First-principles data

| Crystal | Symmetry | Case | experiment | Theory | Remark | Result |
|---|---|---|---|---|---|---|
| half-Heusler HfPdSn | - | biaxially strained by -1.2% in the (111) plane | - | PBEsol on HSE06 bands + spin-orbit coupling | - | electron mobility at 300 K (mean over directions) 234.9 cm²/(V s); electron mobility at 300 K (in the strained plane, on average) 227.4 cm²/(V s); electron mobility at 300 K (normal to the strained plane) 249.8 cm²/(V s); hole mobility at 300 K (mean over directions) 153.1 cm²/(V s); hole mobility at 300 K (in the strained plane, on average) 187.8 cm²/(V s); hole mobility at 300 K (normal to the strained plane) 83.79 cm²/(V s) |
| ZnHfN2 | P3m1 | - | - | PBEsol on HSE06 bands + spin-orbit coupling | - | electron mobility at 300 K (mean over directions) 27.13 cm²/(V s); electron mobility at 300 K (in the basal plane) 33.37 cm²/(V s); electron mobility at 300 K (along c) 14.63 cm²/(V s); hole mobility at 300 K (mean over directions) 126.5 cm²/(V s); hole mobility at 300 K (in the basal plane) 159.1 cm²/(V s); hole mobility at 300 K (along c) 61.16 cm²/(V s) |
| GeSi2 | P-3m1 | biaxially strained by +1% in the (0001) plane | - | PBEsol on HSE06 bands + spin-orbit coupling | doubtful | electron mobility at 300 K (mean over directions) 1100 cm²/(V s); electron mobility at 300 K (in the strained plane, on average) 1179 cm²/(V s); electron mobility at 300 K (normal to the strained plane) 943.8 cm²/(V s); hole mobility at 300 K (mean over directions) 2063 cm²/(V s); hole mobility at 300 K (in the strained plane, on average) 853.2 cm²/(V s); hole mobility at 300 K (normal to the strained plane) 4483 cm²/(V s) |
| HfSiC2 | P3m1 | -0.5% strain applied along the [0001] axis | - | PBEsol on HSE06 bands + spin-orbit coupling | doubtful | electron mobility at 300 K (mean over directions) 622.4 cm²/(V s); electron mobility at 300 K (across the stress, on average) 862.6 cm²/(V s) |
| Mg2PdO4 | Cmmm | - | - | PBEsol on HSE06 bands + spin-orbit coupling | - | electron mobility at 300 K (mean over directions) 57.20 cm²/(V s) |
| NaSrP | F-43m | - | - | PBEsol on HSE06 bands + spin-orbit coupling | - | electron mobility at 300 K (mean over directions) 238.9 cm²/(V s) |
| delafossite AgAlO2 | R-3m | - | - | PBEsol on HSE06 bands + spin-orbit coupling | - | electron mobility at 300 K (mean over directions) 102.9 cm²/(V s); electron mobility at 300 K (in the basal plane) 61.51 cm²/(V s); electron mobility at 300 K (along c) 185.8 cm²/(V s); electron mobility at 300 K (along the stress) 61.51 cm²/(V s); electron mobility at 300 K (across the stress, on average) 123.6 cm²/(V s); hole mobility at 300 K (mean over directions) 15.78 cm²/(V s) |
| LiSr2NTe | P4/mmm | - | - | PBEsol on HSE06 bands + spin-orbit coupling | - | electron mobility at 300 K (mean over directions) 135.4 cm²/(V s); electron mobility at 300 K (in the basal plane) 132.9 cm²/(V s); electron mobility at 300 K (along c) 140.5 cm²/(V s); hole mobility at 300 K (mean over directions) 20.82 cm²/(V s); hole mobility at 300 K (in the basal plane) 29.93 cm²/(V s); hole mobility at 300 K (along c) 2.608 cm²/(V s) |
| YSc2InN4 | Pmmm | - | - | PBEsol on HSE06 bands + spin-orbit coupling | - | electron mobility at 300 K (mean over directions) 196.3 cm²/(V s); electron mobility at 300 K (in the strained plane, on average) 267.8 cm²/(V s); electron mobility at 300 K (normal to the strained plane) 53.38 cm²/(V s) |
| ScGaAlN3 | I4mm | - | - | PBEsol on HSE06 bands + spin-orbit coupling | - | electron mobility at 300 K (mean over directions) 210.2 cm²/(V s); electron mobility at 300 K (in the basal plane) 314.5 cm²/(V s); electron mobility at 300 K (along c) 1.547 cm²/(V s); hole mobility at 300 K (mean over directions) 159.2 cm²/(V s); hole mobility at 300 K (in the basal plane) 198.3 cm²/(V s); hole mobility at 300 K (along c) 80.96 cm²/(V s) |
| K2Mg2AsSb | P4mm | - | - | PBEsol on HSE06 bands + spin-orbit coupling | - | electron mobility at 300 K (mean over directions) 287.1 cm²/(V s); electron mobility at 300 K (in the basal plane) 304.3 cm²/(V s); electron mobility at 300 K (along c) 252.6 cm²/(V s); hole mobility at 300 K (mean over directions) 32.36 cm²/(V s); hole mobility at 300 K (in the basal plane) 47.83 cm²/(V s); hole mobility at 300 K (along c) 1.428 cm²/(V s) |
| chalcopyrite CdSiAs2 | I-42d | - | hole mobility = 500 cm²/(V s) (chalcopyrite) | PBEsol on HSE06 bands + spin-orbit coupling | - | electron mobility at 300 K (mean over directions) 4159 cm²/(V s); electron mobility at 300 K (in the basal plane) 3922 cm²/(V s); electron mobility at 300 K (along c) 4634 cm²/(V s); hole mobility at 300 K (mean over directions) 578.4 cm²/(V s); hole mobility at 300 K (in the basal plane) 422.9 cm²/(V s); hole mobility at 300 K (along c) 889.3 cm²/(V s) |
| RbGaSbH | P3m1 | - | - | PBEsol on HSE06 bands + spin-orbit coupling | - | electron mobility at 300 K (mean over directions) 1323 cm²/(V s); electron mobility at 300 K (in the basal plane) 1857 cm²/(V s); electron mobility at 300 K (along c) 255.4 cm²/(V s); hole mobility at 300 K (mean over directions) 259.5 cm²/(V s); hole mobility at 300 K (in the basal plane) 385.7 cm²/(V s); hole mobility at 300 K (along c) 6.986 cm²/(V s) |
| Al4N3P | Pm | - | - | PBEsol on HSE06 bands + spin-orbit coupling | - | electron mobility at 300 K (mean over directions) 682.3 cm²/(V s); hole mobility at 300 K (mean over directions) 92.58 cm²/(V s) |
| B2AsSb | R3m | biaxially strained by +2.4% in the (0001) plane | - | PBEsol on HSE06 bands + spin-orbit coupling | - | electron mobility at 300 K (mean over directions) 365.0 cm²/(V s); electron mobility at 300 K (in the strained plane, on average) 419.9 cm²/(V s); electron mobility at 300 K (normal to the strained plane) 255.2 cm²/(V s); hole mobility at 300 K (in the strained plane, on average) 3451 cm²/(V s) |
| AlP | P4_2/mnm | biaxially strained by +1.5% in the (100) plane | unstrained AlP (zincblende, F-43m): electron mobility = 80 cm²/(V s) (300 K, high purity) | PBEsol on HSE06 bands + spin-orbit coupling | - | electron mobility at 300 K (mean over directions) 315.9 cm²/(V s); electron mobility at 300 K (in the strained plane, on average) 407.9 cm²/(V s); electron mobility at 300 K (normal to the strained plane) 131.8 cm²/(V s); hole mobility at 300 K (mean over directions) 112.3 cm²/(V s); hole mobility at 300 K (in the strained plane, on average) 91.42 cm²/(V s); hole mobility at 300 K (normal to the strained plane) 154.2 cm²/(V s) |
| cinnabar (HgS) | - | biaxially strained by +1% in the (0001) plane | unstrained HgS (trigonal, P3121): electron mobility = 45 cm²/(V s) (300 K, Hall mobility) | PBEsol on HSE06 bands + spin-orbit coupling | - | electron mobility at 300 K (mean over directions) 44.89 cm²/(V s); electron mobility at 300 K (in the strained plane, on average) 37.06 cm²/(V s); electron mobility at 300 K (normal to the strained plane) 60.54 cm²/(V s) |
| TaIrGe | F-43m | biaxially strained by +0.8% in the (110) plane | - | PBEsol on HSE06 bands + spin-orbit coupling | - | electron mobility at 300 K (mean over directions) 510.7 cm²/(V s) |
| Al2BP3 | P3m1 | -0.5% biaxial strain in the (0001) plane | - | PBEsol on HSE06 bands + spin-orbit coupling | - | electron mobility at 300 K (mean over directions) 463.0 cm²/(V s); electron mobility at 300 K (in the strained plane, on average) 406.7 cm²/(V s); electron mobility at 300 K (normal to the strained plane) 575.5 cm²/(V s); hole mobility at 300 K (mean over directions) 189.3 cm²/(V s); hole mobility at 300 K (in the strained plane, on average) 253.8 cm²/(V s); hole mobility at 300 K (normal to the strained plane) 60.49 cm²/(V s) |
| SiTe | Cmc21 | -1% biaxial strain in the (010) plane | - | PBEsol on HSE06 bands + spin-orbit coupling | - | electron mobility at 300 K (mean over directions) 396.1 cm²/(V s); electron mobility at 300 K (in the strained plane, on average) 381.0 cm²/(V s); electron mobility at 300 K (normal to the strained plane) 426.3 cm²/(V s); hole mobility at 300 K (mean over directions) 16.97 cm²/(V s); hole mobility at 300 K (in the strained plane, on average) 19.25 cm²/(V s); hole mobility at 300 K (normal to the strained plane) 12.41 cm²/(V s) |
| YTlSe3 | R3m | - | - | PBEsol on HSE06 bands + spin-orbit coupling | - | electron mobility at 300 K (mean over directions) 247.0 cm²/(V s); electron mobility at 300 K (in the basal plane) 219.4 cm²/(V s); electron mobility at 300 K (along c) 302.2 cm²/(V s); hole mobility at 300 K (mean over directions) 37.20 cm²/(V s); hole mobility at 300 K (in the basal plane) 24.08 cm²/(V s); hole mobility at 300 K (along c) 63.45 cm²/(V s) |
| MgAl2GeN4 | I-42m | biaxially strained by -1.5% in the (100) plane | - | PBEsol on HSE06 bands + spin-orbit coupling | - | electron mobility at 300 K (mean over directions) 394.9 cm²/(V s); electron mobility at 300 K (in the strained plane, on average) 365.9 cm²/(V s); electron mobility at 300 K (normal to the strained plane) 452.7 cm²/(V s) |
| Cd2SSe | R3m | +3% biaxial strain in the (0001) plane | - | PBEsol on HSE06 bands + spin-orbit coupling | doubtful | electron mobility at 300 K (mean over directions) 499.9 cm²/(V s); electron mobility at 300 K (in the strained plane, on average) 510.0 cm²/(V s); electron mobility at 300 K (normal to the strained plane) 479.8 cm²/(V s); hole mobility at 300 K (mean over directions) 32.48 cm²/(V s); hole mobility at 300 K (in the strained plane, on average) 27.64 cm²/(V s); hole mobility at 300 K (normal to the strained plane) 42.15 cm²/(V s) |
| GaAl2As3 | I-4m2 | +2% strain applied along the [001] axis | - | PBEsol on HSE06 bands + spin-orbit coupling | - | electron mobility at 300 K (mean over directions) 413.6 cm²/(V s); electron mobility at 300 K (along the stress) 527.5 cm²/(V s); electron mobility at 300 K (across the stress, on average) 356.7 cm²/(V s); hole mobility at 300 K (mean over directions) 345.9 cm²/(V s); hole mobility at 300 K (along the stress) 263.4 cm²/(V s); hole mobility at 300 K (across the stress, on average) 387.2 cm²/(V s) |
| wurtzite MgSe | - | -0.75% strain applied along the [11-20] axis | - | PBEsol on HSE06 bands + spin-orbit coupling | - | electron mobility at 300 K (mean over directions) 298.1 cm²/(V s); electron mobility at 300 K (along the stress) 304.2 cm²/(V s); electron mobility at 300 K (across the stress, on average) 295.0 cm²/(V s); hole mobility at 300 K (mean over directions) 16.44 cm²/(V s); hole mobility at 300 K (along the stress) 15.07 cm²/(V s); hole mobility at 300 K (across the stress, on average) 17.12 cm²/(V s) |
| Y2CS | R3m | -0.75% biaxial strain in the (11-20) plane | - | PBEsol on HSE06 bands + spin-orbit coupling | - | electron mobility at 300 K (mean over directions) 358.6 cm²/(V s); electron mobility at 300 K (in the strained plane, on average) 326.6 cm²/(V s); electron mobility at 300 K (normal to the strained plane) 422.7 cm²/(V s) |
| wurtzite CdTe | P63mc | -0.75% biaxial strain in the (11-20) plane | unstrained CdTe (F-43m): hole mobility = 100 cm²/(V s) (maximum value); unstrained CdTe (zincblende, F-43m): electron mobility = 1100 cm²/(V s) | PBEsol on HSE06 bands + spin-orbit coupling | - | electron mobility at 300 K (mean over directions) 1202 cm²/(V s); electron mobility at 300 K (in the strained plane, on average) 1207 cm²/(V s); electron mobility at 300 K (normal to the strained plane) 1192 cm²/(V s); hole mobility at 300 K (mean over directions) 81.37 cm²/(V s); hole mobility at 300 K (in the strained plane, on average) 87.17 cm²/(V s); hole mobility at 300 K (normal to the strained plane) 69.76 cm²/(V s) |
| CaIn2P2 | R-3m | - | - | PBEsol on HSE06 bands + spin-orbit coupling | - | electron mobility at 300 K (mean over directions) 378.3 cm²/(V s); electron mobility at 300 K (in the basal plane) 341.6 cm²/(V s); electron mobility at 300 K (along c) 451.7 cm²/(V s); hole mobility at 300 K (mean over directions) 356.1 cm²/(V s); hole mobility at 300 K (along c) 793.2 cm²/(V s) |
| ordered Si0.5Ge0.5 | Fmmm | biaxially strained by -0.5% in the (001) plane | - | PBEsol on HSE06 bands + spin-orbit coupling | - | electron mobility at 300 K (mean over directions) 6157 cm²/(V s); electron mobility at 300 K (in the strained plane, on average) 5256 cm²/(V s); electron mobility at 300 K (normal to the strained plane) 7958 cm²/(V s); hole mobility at 300 K (mean over directions) 1392 cm²/(V s); hole mobility at 300 K (in the strained plane, on average) 1628 cm²/(V s); hole mobility at 300 K (normal to the strained plane) 920.5 cm²/(V s) |
| Ca2CdO3 | P-3m1 | - | - | PBEsol on HSE06 bands + spin-orbit coupling | - | electron mobility at 300 K (mean over directions) 131.1 cm²/(V s); electron mobility at 300 K (in the basal plane) 131.6 cm²/(V s); electron mobility at 300 K (along c) 130.1 cm²/(V s) |
| wurtzite CdS | - | - | electron mobility = 250 cm²/(V s) (295 K), electron mobility = 265 cm²/(V s) (in the basal plane, 295 K, drift mobility, time of flight), electron mobility = 350 cm²/(V s) (300 K, undoped), hole mobility = 50 cm²/(V s) (wurtzite, 300 K) | PBEsol on HSE06 bands + spin-orbit coupling | - | electron mobility at 300 K (mean over directions) 386.1 cm²/(V s); electron mobility at 300 K (in the basal plane) 389.0 cm²/(V s); electron mobility at 300 K (along c) 380.4 cm²/(V s); electron mobility at 300 K (along the stress) 389.0 cm²/(V s); electron mobility at 300 K (across the stress, on average) 384.7 cm²/(V s); hole mobility at 300 K (mean over directions) 23.80 cm²/(V s) |
| AlN | P4_2/mnm | +1.5% strain applied along the [110] axis | unstrained AlN (P63mc): electron mobility = 426 cm²/(V s), hole mobility = 14 cm²/(V s) (298 K) | PBEsol on HSE06 bands + spin-orbit coupling | - | electron mobility at 300 K (mean over directions) 1081 cm²/(V s); electron mobility at 300 K (along the stress) 1092 cm²/(V s); electron mobility at 300 K (across the stress, on average) 1076 cm²/(V s); hole mobility at 300 K (mean over directions) 81.66 cm²/(V s); hole mobility at 300 K (along the stress) 61.23 cm²/(V s); hole mobility at 300 K (across the stress, on average) 91.88 cm²/(V s) |